Computed values

MACE-MPA-0 (machine-learned potential) gives VRh3 in Pm-3m a shear modulus (VRH average) of 147.1 GPa, a polycrystalline Young's modulus (Hill) of 371.4 GPa, a single-crystal elastic constant C11 of 410.8 GPa, a single-crystal elastic constant C12 of 185.7 GPa, a single-crystal elastic constant C44 of 175.9 GPa and a ν (Hill average) of 0.263.
rVV10 gives GeSSe in P3m1 a shear modulus (VRH average) of 10.59 GPa, a polycrystalline Young's modulus (Hill) of 28.99 GPa, a single-crystal elastic constant C11 of 73.81 GPa, a single-crystal elastic constant C12 of 49.16 GPa, a single-crystal elastic constant C13 of 26.04 GPa and a single-crystal elastic constant C33 of 32.13 GPa.
PBE+U predicts that SnZrO3 in Pm-3m has a shear modulus (VRH average) of 73.39 GPa, a polycrystalline Young's modulus (Hill) of 190.5 GPa, a single-crystal elastic constant C11 of 297.2 GPa, a single-crystal elastic constant C12 of 87.45 GPa and a single-crystal elastic constant C44 of 57.60 GPa.
GGA-PBEsol gives trigonal Sn₅Si in P3̄m1 a shear modulus (VRH average) of 22.92 GPa, a polycrystalline Young's modulus (Hill) of 58.86 GPa, a single-crystal elastic constant C11 of 78.51 GPa, a single-crystal elastic constant C12 of 33.33 GPa, a single-crystal elastic constant C13 of 25.19 GPa and a single-crystal elastic constant C33 of 84.40 GPa.
EAM (force field) predicts that NiAl in P4/mmm (on the lattice of TiAl) has a shear modulus (VRH average) of 8.61 GPa, a polycrystalline Young's modulus (Hill) of 24.26 GPa, a single-crystal elastic constant C11 of 67.71 GPa, a single-crystal elastic constant C12 of 42.00 GPa, a single-crystal elastic constant C13 of 36.57 GPa and a single-crystal elastic constant C33 of 47.79 GPa. Experiment gives unstrained NiAl (Pm-3m) a shear modulus of 71.5 GPa (polycrystal, 295 K). Experiment gives unstrained NiAl (B2, Pm-3m) a Young's modulus of 206 GPa.
MACE-MPA-0 (machine-learned potential) predicts that B2 LuMg in Pm3̄m has a shear modulus (VRH average) of 23.32 GPa, a polycrystalline Young's modulus (Hill) of 60.03 GPa, a single-crystal elastic constant C11 of 61.67 GPa, a single-crystal elastic constant C12 of 39.57 GPa, a single-crystal elastic constant C44 of 38.26 GPa and a ν (Hill average) of 0.287.
PET-MAD-S 1.6 (machine-learned potential) predicts that trigonal Be₃Hg₂ZnTe₆ in P3m1 has a shear modulus (VRH average) of 23.54 GPa, a polycrystalline Young's modulus (Hill) of 60.49 GPa, a single-crystal elastic constant C11 of 73.43 GPa, a single-crystal elastic constant C12 of 31.24 GPa, a single-crystal elastic constant C13 of 26.81 GPa and a single-crystal elastic constant C33 of 109.4 GPa.
PET-OMat-S (machine-learned potential) gives tetragonal Fe₆PtCo in P4/mmm a shear modulus (VRH average) of 71.84 GPa, a polycrystalline Young's modulus (Hill) of 188.2 GPa, a single-crystal elastic constant C11 of 280.6 GPa, a single-crystal elastic constant C12 of 68.49 GPa, a single-crystal elastic constant C13 of 143.1 GPa and a single-crystal elastic constant C33 of 217.8 GPa.
PET-MAD-S 1.6 (machine-learned potential) gives trigonal ordered AlAs₀.₅Sb₀.₅ in P3m1 a shear modulus (VRH average) of 32.12 GPa, a polycrystalline Young's modulus (Hill) of 81.49 GPa, a single-crystal elastic constant C11 of 103.3 GPa, a single-crystal elastic constant C12 of 39.85 GPa, a single-crystal elastic constant C13 of 28.72 GPa and a single-crystal elastic constant C33 of 127.1 GPa.
EAM (force field) gives trigonal TiMoAl in P3m1 a shear modulus (VRH average) of 23.45 GPa, a polycrystalline Young's modulus (Hill) of 63.86 GPa, a single-crystal elastic constant C11 of 137.1 GPa, a single-crystal elastic constant C12 of 66.28 GPa, a single-crystal elastic constant C13 of 42.02 GPa and a single-crystal elastic constant C33 of 123.4 GPa.
Stillinger-Weber (force field) gives zinc blende cadmium telluride a shear modulus (VRH average) of 19.92 GPa, a polycrystalline Young's modulus (Hill) of 51.71 GPa, a single-crystal elastic constant C11 of 63.37 GPa, a single-crystal elastic constant C12 of 32.25 GPa and a single-crystal elastic constant C44 of 23.50 GPa. Measurements on it find a shear modulus of 14.2 GPa, a Young's modulus of 36.52 GPa (cubic), a C11 of 53.8 GPa (zinc blende, 298 K), a C12 of 36.9 GPa (300 K) and a C44 of 20.44 GPa (single crystal, 293 K, ultrasonic).
GGA-PBEsol gives InGaSb2 in P3m1 (remark: doubtful) a shear modulus (VRH average) of 24.05 GPa, a polycrystalline Young's modulus (Hill) of 61.41 GPa, a single-crystal elastic constant C11 of 79.67 GPa, a single-crystal elastic constant C12 of 30.93 GPa, a single-crystal elastic constant C13 of 23.65 GPa and a single-crystal elastic constant C33 of 97.66 GPa.
PET-MAD-S 1.6 (machine-learned potential) predicts that tetragonal VTiC₂ in P4/mmm has a shear modulus (VRH average) of 168.3 GPa, a polycrystalline Young's modulus (Hill) of 403.3 GPa, a single-crystal elastic constant C11 of 443.6 GPa, a single-crystal elastic constant C12 of 150.0 GPa, a single-crystal elastic constant C13 of 77.46 GPa and a single-crystal elastic constant C33 of 505.0 GPa.
GGA-PBE gives tetragonal ordered Sn₀.₁Si₀.₉ in I4̄m2 a shear modulus (VRH average) of 55.24 GPa, a polycrystalline Young's modulus (Hill) of 135.0 GPa, a single-crystal elastic constant C11 of 162.2 GPa, a single-crystal elastic constant C12 of 28.05 GPa and a single-crystal elastic constant C13 of 52.23 GPa.
PET-OMat-S (machine-learned potential) gives trigonal YGaAl₂N₄ in P3m1 a shear modulus (VRH average) of 36.22 GPa, a polycrystalline Young's modulus (Hill) of 100.6 GPa, a single-crystal elastic constant C11 of 257.7 GPa, a single-crystal elastic constant C12 of 81.46 GPa, a single-crystal elastic constant C13 of 101.6 GPa and a single-crystal elastic constant C33 of 267.2 GPa.
PET-OMat-S (machine-learned potential) predicts that rhombohedral lithium aluminum disulfide in R3m has a shear modulus (VRH average) of 19.56 GPa, a polycrystalline Young's modulus (Hill) of 50.13 GPa, a single-crystal elastic constant C11 of 88.48 GPa, a single-crystal elastic constant C12 of 34.41 GPa, a single-crystal elastic constant C13 of 16.42 GPa and a single-crystal elastic constant C33 of 51.53 GPa.